PbLa7Cu16O32 [P1] by r2SCAN+U => shear modulus 53 GPa, Young's modulus 144 GPa
As1 Bi1 Ca2 O6 [#36] by a hybrid's calculation of manganese's light (HSE06 ΔSCF on r2SCAN+U's structure, scaled to measurement) => energy of Mn²⁺'s emission 1.93 eV
InGa3As3P [Pmn21] by r2SCAN+rVV10 => net moment 0.0 μB/atom
TlZr4Te5 [P63/mmc] by r2SCAN+rVV10 => density 7.68 g/cm³, energy above competing phases 10 meV/atom, cohesive energy 4.84 eV/atom, states at Fermi level 0.37 per eV per atom